Crystal & Symmetry & Functional & Remark & Formation energy [eV/atom] & experiment \\
\hline
BaAgAl & No. 129 & r2SCAN & - & -0.21 & - \\
CaPtAl2 & No. 160 & HSE06 & doubtful: it includes the strain energy of another functional's geometry & -0.86 & - \\
ordered W1.5Mo1.5Al & No. 25 & PBEsol & - & -0.16 & - \\
vanadium aluminum carbide & No. 160 & PET-OMat-S (machine-learned potential) & - & -0.54 & V2AlC (P63/mmc): formation enthalpy = -188 kJ/mol, or -0.488 eV per atom (give or take 0.037, at 298 K, from a reaction's equilibrium temperature) \\
ordered In0.5Al0.5P0.25Sb0.75 & No. 115 & PBEsol & - & -0.10 & - \\
SrAg2GeS4 & No. 23 & LDA & - & -0.93 & - \\
ordered Zr0.5Ti0.5As & No. 164 & PBEsol & - & -0.90 & - \\
ordered ZnS0.4Se0.6 & No. 166 & BLYP & doubtful: it includes the strain energy of another functional's geometry & -0.37 & - \\